We ran DFT-PBEsol on Al3CoNi in Imm2, No. 44 (+1% biaxial strain in the (100) plane) and found that its mean atomic volume is 13.1 A^3/atom.
When Bi2Sn3Sb6 in R3m is calculated with DFT-PBEsol, the mean atomic volume is 29.8 A^3/atom.
When AgH4NTe4W in I-4, No. 82 is calculated with rev-vdW-DF2, the mean atomic volume is 21.5 A^3/atom.
We ran DFT-PBEsol on Ag3Sc3Se4Te2 in C2/m, No. 12 and found that its mean atomic volume is 22.3 A^3/atom.
When HfSn4S8Se2 in C2/m (+3% biaxial strain in the (001) plane) is calculated with r2SCAN+D3(BJ), the mean atomic volume is 24.3 A^3/atom.
We ran DFT-PBEsol on KMnOSe in P4/nmm (remark: not the ground state) and found that its mean atomic volume is 21.0 A^3/atom.
When Gd3S2F4 in I4/mmm (-1.5% uniaxial strain along [001]) is calculated with DFT-PBEsol, the mean atomic volume is 16.0 A^3/atom.
We ran r2SCAN+D3(BJ) on BF2 in P2_1/c, No. 14 (at 1 GPa) and found that its mean atomic volume is 11.7 A^3/atom. In experiments on BF2 (P21/c) at ambient pressure, the volume is 14.07 Å³/atom (diffraction).